Simulation summary

| compound | symmetry | system | experiment | theory | remark | result |
|---|---|---|---|---|---|---|
| Sb4SSe3Te2 | Cm | neutral Se vacancy (site 3 of 3), supercell of 30 atoms | - | r2SCANh | doubtful: the cells may differ in a second way, such as a distortion that only some of them made, so their differences needn't come from the stated change | calculated largest eigenvalue gap in the neighborhood of the Fermi level 0.772 eV; calculated ε(lowest unoccupied) − ε(highest occupied) 0.772 eV |
| Al2Ga3PAs4 | P1 | Ge-on-As substitution (site 4 of 4), sublattice concentration 1/12 | - | HSE06 hybrid DFT | - | calculated largest eigenvalue gap in the neighborhood of the Fermi level 1.646 eV; calculated ε(lowest unoccupied) − ε(highest occupied) 0.000 eV |
| wolframite-type ScNbO4 | P2/c | V substituting for Nb, 12.5% V | undoped ScNbO4 (monoclinic wolframite-type, P2/c): band gap 4.8 eV (powder, UV-vis diffuse reflectance) | HSE06 hybrid DFT | - | calculated largest eigenvalue gap in the neighborhood of the Fermi level 4.306 eV; calculated ε(lowest unoccupied) − ε(highest occupied) 4.306 eV |
| Mn3Cs2Te4 | Ibam | neutral Cs vacancy, supercell of 36 atoms | - | HSE06 hybrid DFT | not the ground state; doubtful: the k-mesh, or the interpolation on it, may be too coarse | calculated largest eigenvalue gap in the neighborhood of the Fermi level 1.789 eV |